DFT results

- Nb-Ga compound Nb11Ga4 (space group P2/m): r2SCAN meta-GGA net magnetic moment μ 0.00 Bohr magnetons per atom
- TlAgCd2Se4 (space group I-42m): r2SCAN meta-GGA calculated band gap 0.16 eV
- Tl3AgTe2 (thallium silver telluride) (space group P2_1/c), (001) facet: r²SCAN+rVV10 γ_surf 0.39 J/m^2
- BaCdGeTe4 (space group Ama2): HSE06 hybrid DFT calculated smallest direct band-gap energy E_g,dir 1.33 eV, calculated energy gap including spin-orbit interaction 1.06 eV
- B2HoO6Sc (space group R-3): HSE06 with spin-orbit coupling where it matters, at 300 K (remark: without spin-orbit coupling) conduction-band DOS effective mass from HSE06 3.35 m_e
- B2O9S2 (space group C2), pH: 7: a Pourbaix diagram (r²SCAN+rVV10, with tabulated energies of ions and oxides) Pourbaix decomposition energy at pH 7 and 1.23 V 0.39 eV/atom, dissolved plus gaseous atom fraction on an O- and H-free basis (pH = 7, E = 1.23 V) 100 %, volume of oxygen-bearing solid decomposition products relative to the original volume at 1.23 V and pH 7 0.0
- CaGeO3 wollastonite (space group P-1), Mn on Ge's site: r²SCAN, against HSE06's band edges donor transition level below the conduction band minimum 2.86 eV, acceptor level above the VBM 3.52 eV, deepest defect level measured from the nearest band edge 2.56 eV
- Ta2NbTe6 (tantalum niobium telluride) (space group C2/m): vdW-DF3-opt2 atomic volume 26.2 Å^3/atom